Calculated properties

Ge3N8Si3 (space group P-6, hexagonal), ε_biax = +1.5% in the (0001) plane, all other strains zero
functional: GGA-PBE
static permittivity: 9.2

Cl3PSc2 (space group P4/mmm, tetragonal)
functional: PW91
bulk modulus: 61 GPa

B2 YZn
functional: PET-MAD-S 1.6 (machine-learned potential)
remark: without LO-TO splitting
top optical phonon: 142 cm-1

GaIn5N6 (space group P3m1, trigonal), -1% uniaxial deformation along [11-20]
functional: r2SCAN+rVV10
remark: doubtful: the gap is so narrow that the bands may be crossed or inverted
theoretical band gap: 0.11 eV

AlBiO6Sr2 (space group Fm-3m, cubic), P = 3 GPa
functional: r²SCAN
lattice constant a: 7.905 Å
density: 6.820 g/cm³
mean distance to the nearest neighbour: 2.090 Å
shortest distance from Al to its first shell of neighbours: 1.893 Å
longest distance from Al to its first shell of neighbours: 1.893 Å
change in volume: -1.832 %

N7Ti6Zr (space group C2/m, monoclinic), (001) biaxial strain, ε = +0.8%
functional: GFN1-xTB (tight binding)
volume: 9.3 Å³/atom

O9Pb3Sn2Zr (space group Pmm2, orthorhombic)
functional: LAK
volume: 14.4 Å³/atom

AgLiNiTe2 (space group C2/m, monoclinic)
functional: GGA-PBEsol
volume: 24.2 Å³/atom

Ti3PtSi4 (space group Pm), +3% biaxial strain in the (001) plane
functional: GGA-PBEsol
strain normal to the (001) plane: -4.076 %

LaFePtGa2 (space group I-4m2)
functional: GGA-PBE
net moment: 0.47 μB/atom

ZnTe (space group F-43m)
functional: B3LYP
theoretical band gap: 2.22 eV
observed: band gap 2.26 eV

AuGe3La2Si3 (space group Amm2, orthorhombic), P = 1 GPa
functional: MACE-MPA-0 (machine-learned potential)
volume: 21.6 Å³/atom